First-principles data

With non-SCC DFTB (tight binding), we obtain for β-cristobalite silicon dioxide (I4̄2d) an energy relative to the rutile phase of -163.1 meV atom⁻¹.
With HSE06@PBE, we obtain for wurtzite ZnS (P63mc) (+1.6% uniaxial strain along [0001]) a calculated smallest valence-to-conduction band gap at the same k-point of 3.370 eV. Measurements on unstrained ZnS (2H, P63mc) find a band gap of 3.91 eV (2 K, gap at Gamma).
Calculations on α-Sn (Fd-3m) (+0.5% biaxial strain in the (001) plane) with GGA-PBEsol yield a cell volume per atom of 35.0 Å^3/atom. Measurements on unstrained Sn (Fd-3m) find a volume of 34.19 Å³/atom (diffraction).
Calculations on tetragonal Al₂RhNi (P4/mmm) with GGA-PBEsol yield an orientationally averaged ρλ figure of merit of 11.04 10⁻¹⁶ Ω m², a basal-plane resistivity scaling figure of merit (ρ_0λ) of 11.56 10⁻¹⁶ Ω m², a ρλ along the c-axis of 10.13 10⁻¹⁶ Ω m², a ν (Hill average) of 0.305, a longitudinal wave velocity of the polycrystalline aggregate of 6.518 km s⁻¹ and a transverse sound velocity v_t of the polycrystalline aggregate of 3.452 km s⁻¹.
Calculations on D022 titanium trialuminide with GGA-PBEsol yield a B_0 of 112 GPa. Measurements on TiAl3 (I4/mmm) find a bulk modulus of 105.6 GPa (tI8, polycrystal, average of single-crystal constants).
With PET-OMAD-S (machine-learned potential), we obtain for monoclinic Bi₂Tl₂Te₃Se (Cm) a modulus of rigidity (Hill average) of 15.93 GPa, a Young's modulus E in the Hill approximation of 41.05 GPa, a highest Γ-point phonon frequency of the simulation cell of 122.3 1/cm, a formation energy referenced to the R3̄m phases of TlBiSe₂ and TlBiTe₂ of 4.095 meV atom⁻¹, a ν (Hill average) of 0.288 and a longitudinal wave velocity of the polycrystalline aggregate of 2.543 km s⁻¹.
With PET-OMat-S+D3(BJ) (machine-learned potential), we obtain for rhombohedral Ca₂PI (R3̄m) a cell volume per atom of 28.4 Å^3/atom. Experimentally, Ca2PI (R-3m) has a volume of 29.75 Å³/atom (diffraction).
Calculations on delafossite silver indium oxide (R3̄m) (+3.6% biaxial strain in the (0001) plane) with PET-MAD-S 1.6 (machine-learned potential) yield a cell volume per atom of 15.5 Å^3/atom. When unstrained AgInO2 (R-3m) is measured, the volume is 14.63 Å³/atom (diffraction).
With WC, we obtain for w-boron nitride (P6₃mc) (at 9 GPa) a calculated bandgap of 5.03 eV. As measured, BN (phase not stated) at ambient pressure has a band gap of 6.0 eV (indirect).
Calculations on tetragonal W₂Mo (I4/mmm) with GGA-PBEsol yield a lowest q = 0 optical phonon frequency ν_opt (minus sign if imaginary) of 149.5 1/cm, a phonon-induced electrical resistivity parallel to the basal plane at 300 K of 5.475 μΩ·cm, a c-axis electron-phonon resistivity at 300 K of 5.562 μΩ·cm, an e-ph coupling constant of 0.328 and an electron MFP at 300 K of 15.01 nm.
Calculations on hexagonal lithium iodide (+4.5% shear strain between [11-20] and [0001]) with BLYP yield an E_strained − E_unstrained of 1.178 meV atom⁻¹ and a τ of 0.233 GPa.
With GGA-PBEsol, we obtain for rock-salt silver(I) chloride a longitudinal wave velocity of the polycrystalline aggregate of 3.385 km s⁻¹, a transverse sound velocity v_t of the polycrystalline aggregate of 1.146 km s⁻¹ and a Θ_D (elastic) of 142.5 K. Experimentally, it has a longitudinal speed of sound of 3.132 km/s (rock salt, 293 K, Hill average of single-crystal constants, ultrasonic pulse), a transverse speed of sound of 1.206 km/s (rock salt, 300 K, Hill average of single-crystal constants, ultrasonic pulse) and a Debye temperature of 161 K (single crystal, from elastic constants).
Calculations on tetragonal ZnPbSe₂ (P4̄m2) with DFT-LDA (remark: without LO-TO splitting) yield a highest phonon wavenumber at q = 0 (without LO–TO splitting) of 194 1/cm.
With MACE-MPA-0 (machine-learned potential), we obtain for α-alane (aluminium hydride) (-1% biaxial strain in the (10-10) plane) a cell volume per atom of 8.8 Å^3/atom. In the lab, unstrained AlH3 (Pnnm) shows a volume of 9.52 Å³/atom (293 K, diffraction).
Calculations on trigonal Al₂ScN₃ (P3m1) (on the lattice of GaAl2N3) with GGA-PBE yield a calculated bandgap of 2.92 eV.
With PBE+D3(BJ), we obtain for rhombohedral AlGaO₃ (R3m) (-1% biaxial strain in the (0001) plane) (remark: doubtful) a hole effective mass m_h* harmonically averaged over directions of 1.415 m_0.
With HSE06@PBE, we obtain for trigonal HfSiC₂ (P3m1) (+1.6% biaxial strain in the (0001) plane) a calculated smallest valence-to-conduction band gap at the same k-point of 2.425 eV.
Calculations on tetragonal RuNi (P4/mmm) with r2SCAN meta-GGA (remark: without LO-TO splitting) yield a highest phonon wavenumber at q = 0 (without LO–TO splitting) of 236 1/cm.
Calculations on rhombohedral CaCN₂ (calcium cyanamide) (R3̄m) with DFT-LDA yield a single-crystal elastic constant C33 of 229.0 GPa, a single-crystal elastic constant C44 of 0.55 GPa and a ν (Hill average) of 0.425.
Calculations on tetragonal NbTa₂C₃ (I4/mmm) with GGA-PBEsol yield a basal-plane resistivity scaling figure of merit (ρ_0λ) of 6.850 10⁻¹⁶ Ω m², a ρλ along the c-axis of 20.76 10⁻¹⁶ Ω m², a ν (Hill average) of 0.214, a longitudinal wave velocity of the polycrystalline aggregate of 7.263 km s⁻¹, a transverse sound velocity v_t of the polycrystalline aggregate of 4.382 km s⁻¹ and a Θ_D (elastic) of 649.2 K.
Calculations on trigonal ZrHfCN (P3m1) with GGA-PBEsol yield an electron-phonon resistivity at 300 K of 26.4 μΩ·cm.
Calculations on B2 cobalt aluminide (Pm3̄m) with GGA-PBEsol yield a mean density of states in a window of roughly ±0.2 eV centred on E_F of 0.406 states/eV per atom, a modulus of rigidity (Hill average) of 118.9 GPa, a Young's modulus E in the Hill approximation of 296.4 GPa, a single-crystal elastic constant C11 of 303.9 GPa, a single-crystal elastic constant C12 of 139.7 GPa and a single-crystal elastic constant C44 of 152.4 GPa. As measured, it has a Young's modulus of 294 GPa (B2).
Calculations on hexagonal GaTi₂ (P6₃/mmc) (-4.5% biaxial strain in the (0001) plane, other dimensions held) with GGA-PBEsol yield a nearest-neighbor distance averaged over all atoms of 2.543 Å, a minimum first-shell distance around Ti of 2.467 Å and a distance from Ti to its farthest first-shell neighbor of 2.811 Å.
With PBEsol on HSE06 bands + SOC, we obtain for AlBN2 (P-4m2) (+2% biaxial strain in the (110) plane) an electron mobility (directional average, 300 K) of 458.6 cm² V⁻¹ s⁻¹, an electron mobility (strain-plane average, 300 K) of 602.2 cm² V⁻¹ s⁻¹, an out-of-plane electron mobility at 300 K under in-plane strain of 171.4 cm² V⁻¹ s⁻¹, a hole mobility μ_h at 300 K (averaged over directions) of 132.1 cm² V⁻¹ s⁻¹, a μ_p (∥ strained plane, avg., 300 K) of 104.1 cm² V⁻¹ s⁻¹ and a hole drift mobility perpendicular to the plane of strain (T = 300 K) of 188.3 cm² V⁻¹ s⁻¹.
With GGA-PBEsol, we obtain for Sr2ZnN2 (I4/mmm) (+2.25% biaxial strain in the (001) plane, other dimensions held) an E_strained − E_unstrained of 8.554 meV atom⁻¹ and an average of the two in-plane principal stresses (tension taken as positive) of 3.165 GPa.
Calculations on tetragonal ordered Zr₀.₅Hf₀.₅C (P4/mmm) (on the lattice of ZrTaC2) with GGA-PBEsol yield a mean density of states in a window of roughly ±0.2 eV centred on E_F of 0.138 states/eV per atom, a modulus of rigidity (Hill average) of 205.6 GPa, a Young's modulus E in the Hill approximation of 504.5 GPa, a single-crystal elastic constant C11 of 562.5 GPa, a single-crystal elastic constant C12 of 216.9 GPa and a single-crystal elastic constant C13 of 133.2 GPa.
With GGA-PBEsol, we obtain for spinel magnesium orthosilicate (+1.6% uniaxial strain along [001]) a calculated bandgap of 4.82 eV. As measured, unstrained Mg2SiO4 (forsterite, olivine, Pnma) has a band gap of 8.8 eV (approximate).
Calculations on Sc4C3 (R-3m) with GGA-PBEsol yield a calculated smallest valence-to-conduction band gap at the same k-point of 0.187 eV.
With r2SCAN+D3(BJ), we obtain for Li3AgCl4 (Pm-3m) a cell volume per atom of 18.2 Å^3/atom.
Calculations on trigonal Zn₂HgSe₂Te (P3m1) with Stillinger-Weber (force field) yield a modulus of rigidity (Hill average) of 23.31 GPa, a Young's modulus E in the Hill approximation of 62.10 GPa, a single-crystal elastic constant C11 of 103.9 GPa, a single-crystal elastic constant C12 of 49.76 GPa, a single-crystal elastic constant C13 of 40.05 GPa and a single-crystal elastic constant C33 of 89.90 GPa.
With PET-OMAD-S (machine-learned potential), we obtain for rock-salt LaSe (Fm-3m) a modulus of rigidity (Hill average) of 18.89 GPa, a Young's modulus E in the Hill approximation of 52.79 GPa, a single-crystal elastic constant C11 of 181.2 GPa, a single-crystal elastic constant C12 of 37.68 GPa, a single-crystal elastic constant C44 of 4.12 GPa and a ν (Hill average) of 0.397.
With GGA-PBEsol, we obtain for AlB2-type yttrium diboride an orientationally averaged ρλ figure of merit of 11.24 10⁻¹⁶ Ω m², a basal-plane resistivity scaling figure of merit (ρ_0λ) of 10.19 10⁻¹⁶ Ω m², a ρλ along the c-axis of 14.18 10⁻¹⁶ Ω m², a ν (Hill average) of 0.145, a longitudinal wave velocity of the polycrystalline aggregate of 8.654 km s⁻¹ and a transverse sound velocity v_t of the polycrystalline aggregate of 5.575 km s⁻¹.